Simulation summary

1. titanium orthosilicate (TiSiO4) (No. 47), under an applied pressure of 5 GPa: MACE-MPA-0 (machine-learned potential) V/N 9.2 Å³ per atom
2. SnSi3C2Ge2 (No. 156): PET-OMAD-S (machine-learned potential) V/N 16.7 Å³ per atom
3. cubic cesium antimonide, ε_biax = +2.4% in the (110) plane: DFT (PBE) V/N 52.8 Å³ per atom
4. Ta2NbMoP4 (P3m1): PET-OMAD-S (machine-learned potential) V/N 15.1 Å³ per atom
5. ordered Sc0.5Al0.5N (No. 160), ε_biax = +0.75% in the (10-10) plane: PET-OMat-S (machine-learned potential) V/N 12.8 Å³ per atom
6. ilmenite-type lithium niobate (No. 148): PET-OMat-S (machine-learned potential) V/N 11.6 Å³ per atom; vs measured: volume 11.26 Å³/atom (diffraction)
7. ordered Cd0.2Zn0.8S (No. 156), ε_biax = +1% in the (0001) plane: DFT (r2SCAN) V/N 20.9 Å³ per atom
8. CuBiSCl2 (No. 63): DFT (PBEsol) (remark: doubtful: it relaxed to a cell whose proportions differ from the given one's by over 8%) V/N 21.0 Å³ per atom; vs measured: volume 21.81 Å³/atom (diffraction)